When fluorite CdF2 (space group Fm-3m) is calculated with PBE, the frequency of the lowest Γ-point optical mode (negative values denote imaginary frequencies) is 196.4 1/cm, the mean high-frequency relative permittivity is 2.849, the polarization-averaged long-wavelength refractive index is 1.688 and the birefringence (ne − no) is 0.000. In the lab, CdF2 (Fm-3m) shows an electronic permittivity of 2.4 and a refractive index of 1.56 (C1 (fluorite), at 589 nm).
We ran MACE-MPA-0 (machine-learned potential) on ordered Ba0.5Ca0.5O (space group #166) and found that its mean atomic volume is 26.3 A^3/atom.
When ordered SnS0.2Te0.8 (space group #139) is calculated with PBE, the formation energy is -0.28 eV atom⁻¹.
When PtFeNi6 (space group Cmmm) is calculated with SevenNet-0 (machine-learned potential), the formation energy is -0.01 eV atom⁻¹.
We ran PET-OMat-S (machine-learned potential) on Cd3InPAs2 (space group #187) and found that its formation energy is 0.02 eV atom⁻¹.
When Fe3NiP4 (space group Cm) is calculated with PBE, the mean atomic volume is 11.3 A^3/atom.
When V2S5 (space group #65) (under 1 GPa pressure) is calculated with PBE, the cell length a is 4.597 angstrom, the b-axis length is 14.68 angstrom, the cell length c is 4.497 angstrom, the calculated density is 2.870 g/cm3, the avg. NN distance rNN is 2.259 angstrom and the shortest S–neighbor distance in the first coordination shell is 2.200 angstrom. When V2S5 (phase not stated) at ambient pressure is measured, the density is 3 g/cm³ (288 to 298 K).
When TiO2 (space group #227) is calculated with GFN1-xTB (tight binding), the mean atomic volume is 21.2 A^3/atom. Measurements on TiO2 (P42/mnm) find a volume of 10.41 Å³/atom (diffraction).
We ran PET-MAD-S 1.6+D3(BJ) (machine-learned potential) on a sheet of BiInBr6 (+4.8% biaxial strain in its plane) and found that its strain energy Es is 16.08 meV/atom and its mean in-plane stress (σxx + σyy)/2 (negative in compression) is 0.951 N/m.
When Mn2SbO5 (space group P-1) is calculated with r²SCAN, the maximum site-projected spin moment is 3.760 μB.
When ordered CuIn0.5Ga0.5Se2 (space group #121) (uniaxial [001] strain of +0.75%) is calculated with PBE, the calculated band gap Eg is 0.00 eV.
We ran PBEsol on GaIn3N4 (space group P-43m) (remark: doubtful) and found that its modulus of rigidity (Hill average) is 60.14 GPa, its Hill-averaged Young's modulus is 158.6 GPa, its elastic stiffness constant C11 is 189.9 GPa, its elastic stiffness constant C12 is 123.4 GPa, its elastic stiffness constant C44 is 89.34 GPa and its Poisson's ratio (Hill) is 0.318.
When NaRb3H4 (space group Pmmm) (-0.5% uniaxial strain along [010]) is calculated with PBE, the cell length a is 4.018 angstrom, the b-axis length is 5.809 angstrom, the cell length c is 8.241 angstrom, the calculated density is 2.447 g/cm3, the avg. NN distance rNN is 2.782 angstrom and the shortest Rb–neighbor distance in the first coordination shell is 2.808 angstrom.
When K3HI2 (space group #123) is calculated with GW (G0W0@PBE), the calculated band gap Eg is 5.63 eV.
When CdTeMoO6 (space group #113) (-1% equibiaxial strain in (001)) is calculated with PBE+D3(BJ) (remark: without LO-TO splitting), the top zone-centre optical mode is 938 1/cm.
We ran PET-OMat-S (machine-learned potential) on YHg (space group R-3m) and found that its formation energy is -0.39 eV atom⁻¹.